Simulation summary

## tungsten beryllium boride W3Be4B4 (Immm)
r²SCAN results
shear modulus: 163 GPa
Young's modulus: 400 GPa

## SbO2 (C2)
a learned potential, on a structure that the potential relaxed and DFT didn't results
volume by a learned potential, on a structure that it relaxed and DFT didn't: 16.42 Å³ per atom
formation energy by a learned potential, on a structure that it relaxed and DFT didn't: -1.406 eV per atom
energy above rivals by a learned potential, on a structure that it relaxed and DFT didn't: 194 meV per atom
observed: Sb2O4 (phase not stated): formation enthalpy -209 kcal/mol, or -1.51 eV/atom; SbO2 (Pna21): volume 12.83 Å³/atom (diffraction)

## vanadium molybdenum germanide V8MoGe (P2/m), (011)-oriented surface
r²SCAN results
surface energy: 2.60 J/m²

## Mn4GeSe2 (I4/mmm)
r²SCANh results
net magnetic moment: 0.00 μB per atom

## magnesium hafnium boride Mg3Hf5B8 (P-6m2)
r²SCAN results
formation energy: -0.79 eV per atom

## magnesium chromium carbide Mg2Cr5C3 (P21/m)
r²SCAN results
remark: the magnetic order is undecided
largest atomic moment: 2.34 μB

## La3Si3Sb (C2/m)
r²SCAN results
theoretical band gap: 0.00 eV

## LiBa4MnW2O12 (P3m1)
r²SCAN+U results
density: 7.06 g/cm³
energy above competing phases: 12 meV/atom

## mackinawite (FeS)
a Pourbaix diagram (r²SCAN, with tabulated energies of ions and oxides) results
largest share of its atoms other than O and H that dissolve or leave as gas at pH 0 from −0.2 to 0.2 V: 100 %
volume of the solids with oxygen that it turns into where it is least stable at pH 0 from −0.2 to 0.2 V, over its own: 0.00
largest driving force to decompose in water at pH 0 from −0.2 to 0.2 V: 0.40 eV per atom

## calcium lanthanum nickel nitride Ca2La4Ni3N6 (Immm)
r²SCAN results
formation energy: -1.09 eV per atom

## ZrMo2O8 (C2/c), (110) surface
r²SCAN results
surface energy: 0.56 J/m²

## intermetallic FeRhAl2 (P4/mmm)
r²SCAN results
volume: 12.9 Å³ per atom